{"compound": "LaTi₂Ni", "space_group": "P4/mmm", "method": "PET-OMat-S (machine-learned potential)", "volume [A^3/atom]": 19.0}
{"compound": "CuAl2-type CuIn2", "space_group": "I4/mcm", "method": "DFT-PBEsol", "volume [A^3/atom]": 19.1}
{"compound": "PtAgZn₆", "space_group": "P-6m2", "method": "PET-OMAD-S (machine-learned potential)", "volume [A^3/atom]": 14.0}
{"compound": "bromellite (beryllia)", "experiment": "volume = 6.90 Å³/atom (diffraction)", "method": "PBEsol+D3(BJ)", "volume [A^3/atom]": 6.7}
{"compound": "TaNbCo4Al6", "space_group": "I4/mmm", "system": "-0.5% biaxial strain in the (100) plane", "method": "PET-OMAD-S (machine-learned potential)", "volume [A^3/atom]": 12.8}
{"compound": "LiYPtSi", "space_group": "F-43m", "method": "DFT (r2SCAN)", "volume [A^3/atom]": 16.7}
{"compound": "ordered TaW₀.₅Mo₀.₅", "space_group": "P4/mmm", "method": "LAK", "volume [A^3/atom]": 17.4}
{"compound": "ZrRuS", "space_group": "F-43m", "method": "AM05", "volume [A^3/atom]": 17.0}
{"compound": "ordered BaSr₀.₅Ca₃.₅Cd", "space_group": "I4mm", "method": "PET-OMat-S (machine-learned potential)", "volume [A^3/atom]": 41.9}
{"compound": "Al₂B₂P₃As", "space_group": "P3m1", "method": "BEEF-vdW", "volume [A^3/atom]": 16.7}
{"compound": "AlBN₂", "space_group": "Cm", "system": "+1.5% biaxial strain in the (001) plane", "method": "r2SCAN+rVV10", "volume [A^3/atom]": 9.2}
{"compound": "ordered In₀.₂₅Ga₀.₅Al₀.₂₅P₀.₅As₀.₅", "space_group": "Cm", "method": "MACE-MPA-0 (machine-learned potential)", "volume [A^3/atom]": 23.5}